formula & symmetry & functional & volume per atom [Å³ per atom] & experimental value \\
\hline
LiMgLa2Rh2Si4 & C222 & MS-PBEl & 18.3 & - \\
orthorhombic Ti$_3$SiO$_8$ & Immm & PBEsol & 9.7 & - \\
monoclinic CoAsP & P2$_1$/c & PBEsol & 13.8 & - \\
monoclinic Ti$_3$Fe & C2/m & MACE-MPA-0 (machine-learned potential) & 14.8 & - \\
orthorhombic Sn$_2$GeSi & Ama2 & PET-OMat-S (machine-learned potential) & 29.0 & - \\
BaCu2Se2 & Pnma & MACE-MPA-0 (machine-learned potential) & 22.4 & volume = 21.75 Å³/atom (diffraction) \\
tetragonal La$_2$ScZn & P4mm & r2SCAN & 28.0 & - \\
CsRbNbI6 & F-43m & vdW-DF3-opt1 & 39.6 & - \\
tetragonal PtPd$_4$Cu$_4$ & I4/mmm & PET-OMAD-S (machine-learned potential) & 13.3 & - \\
hexagonal TiZn$_3$ & P6$_3$/mmc & PET-OMAD-S (machine-learned potential) & 14.1 & TiZn3 (Pm-3m): volume = 15.20 Å³/atom (diffraction) \\
orthorhombic MgAg$_2$Cu & Fmmm & PBEsol & 15.6 & - \\
rhombohedral B$_2$PSb & R3m & r²SCAN-L & 14.9 & - \\
orthorhombic La$_4$NP$_2$Bi & Cmcm & MACE-MPA-0 (machine-learned potential) & 28.7 & - \\
PbZrO3 & R3c & HSE06 & 14.6 & PbZrO3 (Pbam): volume = 14.25 Å³/atom (300 K, diffraction) \\
Hf8Co4SnSb3 & Cm & PBEsol & 18.8 & - \\
TaNbO5 & Pmc21 & PBEsol & 17.3 & - \\
tetragonal CaAgPb$_2$ & P4/nmm & r2SCAN & 26.6 & - \\
trigonal SrMgAg$_2$In$_2$ & P$\bar{3}$m1 & PBEsol & 24.1 & - \\
orthorhombic Cd$_2$HgS$_3$ & Imm2 & optB88-vdW & 26.3 & - \\
orthorhombic YScPd$_2$ & Immm & HSE12s & 19.9 & - \\
monoclinic In$_3$GaTe$_2$Se$_2$ & Pm & PET-OMat-S+D3(BJ) (machine-learned potential) & 31.0 & - \\
BiO2 & C2/c & r²SCAN+D3(BJ) & 14.0 & volume = 13.98 Å³/atom (diffraction) \\
orthorhombic Cu$_{10}$Hg$_4$AlGa & Cmmm & HSE06 & 14.5 & - \\
scheelite GdVO$_4$ & - & MACE-MPA-0 (machine-learned potential) & 12.7 & GdVO4 (I41/amd): volume = 13.63 Å³/atom (diffraction) \\
tetragonal In$_2$CS & P$\bar{4}$m2 & PBEsol+D3 & 20.0 & - \\
HfPt2Au & P4/mmm & MACE-MPA-0 (machine-learned potential) & 17.4 & - \\
tetragonal Ca$_3$PClI$_2$ & P4/mmm & PBEsol & 30.3 & - \\
hexagonal ZrCoZn & P$\bar{6}$2m & MACE-MPA-0 (machine-learned potential) & 15.6 & - \\
rhombohedral GaBiS$_2$ & R$\bar{3}$m & PBEsol & 22.4 & - \\
rhombohedral SrMgSe$_2$ & R$\bar{3}$m & PBEsol+D3 & 24.6 & - \\
B1 CdO & - & HSEsol & 12.6 & volume = 12.95 Å³/atom (diffraction) \\
orthorhombic Hf$_7$Zr$_3$ & Immm & PBEsol & 21.7 & - \\